DFT results

ZrCuSi [P63/mmc] by r2SCAN → heat of formation -0.67 eV per atom
RbNa2HSe2 [I4mm] by PBE → net magnetic moment μ 0.00 Bohr magnetons per atom
Cs2TlBiCl6 [R-3] by HSE06 → calculated smallest direct gap 3.08 eV
LaMg2In [Fm-3m] by r2SCAN → net magnetic moment μ 0.00 Bohr magnetons per atom
In2GaAlP4 [I-42m] by r2SCAN → dE_g/dT near 300 K (fixed lattice, r2SCAN phonons) -0.353 meV/K
montroydite (HgO) [Pnma] by r2SCAN → heat of formation -0.40 eV per atom [experimental value: formation enthalpy = -90.83 kJ/mol (yellow, orthorhombic, 298 K)]
LiIn3 [Pm-3m] by r2SCAN+rVV10 → heat of formation -0.19 eV per atom
Tl2PbInCl5 [C2] by optB86b-vdW → ρ_calc 5.68 g cm⁻³
YGeBi [Cmcm] by r2SCAN+rVV10 → volume 25.3 Å³/atom
Ge2ON2 [Cmc21] by r2SCAN+rVV10, under hydrostatic pressure → bulk modulus under hydrostatic pressure 80 GPa
molybdenum(IV) sulfide [P-6m2] by r2SCAN+D4 with independent particles and r2SCAN+D4's gap, where absorption reaches 1 per μm (remark: by direct transitions alone, 0.45 eV above the indirect gap) → absorption onset (α = 1 μm⁻¹) 1.78 eV
Na2PtTe2 [Immm] by r2SCAN+rVV10 → frequency of the softest optical mode at the Brillouin-zone center 39 cm^-1, highest Γ-point phonon frequency including LO–TO splitting 207 cm^-1
RbBi2 [Fd-3m] by PBEsol → intrinsic coherence length ξ0 224 nm, λep⟨(ħω)²⟩ 36 meV², superconducting gap anisotropy on the Fermi surface 47 %, London penetration depth λL in the clean limit 44 nm, ωln 5.8 meV
Li2AuBi [F-43m] by r2SCAN+rVV10 → net magnetic moment μ 0.00 Bohr magnetons per atom
HfPdAu2 [Pmmn], element: Au by a learned potential, harmonic, on a structure that the potential relaxed and DFT didn't → lowest Γ-point optical phonon frequency from a machine-learned potential (negative if imaginary) 67 cm^-1, ω_max(Γ) (MLIP, no LO-TO splitting) 177 cm^-1, lowest phonon frequency at cell-doubling wavevectors from a machine-learning potential (negative if imaginary) 47 cm^-1, frequency of the most unstable phonon mode with a machine-learned interatomic potential (negative, or 0 if all modes are stable) 0 cm^-1, phonon ω_max (MLIP) 179 cm^-1, mean phonon frequency ⟨ω⟩ (MLIP) 117 cm^-1
β-boric oxide [Cmc21] by r2SCAN+rVV10 → lowest optical phonon frequency 301 cm^-1, highest Γ-point phonon frequency including LO–TO splitting 1540 cm^-1, total width Δω of the hyperbolic spectral ranges 649 cm^-1, lowest polar phonon frequency 602 cm^-1
gallium antimonate [Cmmm] by r2SCAN → ε_elec from r2SCAN 4.04
Hg2GeTe4 [I-4] by r2SCAN → heat of formation -0.15 eV per atom
CuInGeSe4 [I-4] by r2SCAN+rVV10 → volume 24.4 Å³/atom
ScTiN2 [Fd-3m] by r2SCAN → lowest plasma energy Ep over electric-field directions 5.04 eV, solar absorptivity of a planar surface 44 %, visible light transmission (VLT) at 200 nm film thickness 1 %, median-to-maximum ratio of the plasma frequencies along the three principal axes 1
TlCuThTe3 [Cmcm] by r2SCAN+rVV10 → ρ_calc 7.69 g cm⁻³, E_hull (compound itself excluded from the hull) -10 meV/atom, E_coh 4.26 eV per atom
potassium azide [P2/m] by HSE06 → calculated smallest direct gap 5.02 eV
dipotassium ditelluride [P63/mmc] by r2SCAN → volume 41.6 Å³/atom [experimental value: KTe (P-62m): volume = 43.66 Å³/atom (diffraction)]
AgBiPo2 [R-3m] by r2SCAN+rVV10 → volume 31.0 Å³/atom
Nb5Mo2Re [P4/mmm] by PBE → ρ_calc 10.29 g cm⁻³, E_hull (compound itself excluded from the hull) -19 meV/atom, E_coh 7.09 eV per atom, density of states at the Fermi level 0.64 per eV per atom
RbLiCu2I4 [I222] by r2SCAN+rVV10 → volume 34.9 Å³/atom
lithium aluminum tetrafluoride [Imm2] by r2SCAN → volume 15.9 Å³/atom
Na4BiH [P-6] by r2SCAN with spin-orbit coupling → Eg (r2SCAN+SOC) 0.70 eV, topologically nontrivial band gap (r2SCAN) 0.00 eV
Li3Cu6Cl5 [P4/mmm] by optB86b-vdW → ρ_calc 4.26 g cm⁻³, E_hull (compound itself excluded from the hull) 68 meV/atom, density of states at the Fermi level 0.22 per eV per atom
CsAlTiO4 [Pna21] by r2SCAN → ρ_calc 3.52 g cm⁻³, E_hull (compound itself excluded from the hull) -26 meV/atom, E_coh 5.98 eV per atom
BaThTe4 [P21] by r2SCAN+rVV10 → heat of formation -1.48 eV per atom
CsCdAsO4 [Cc] by r2SCAN → heat of formation -1.61 eV per atom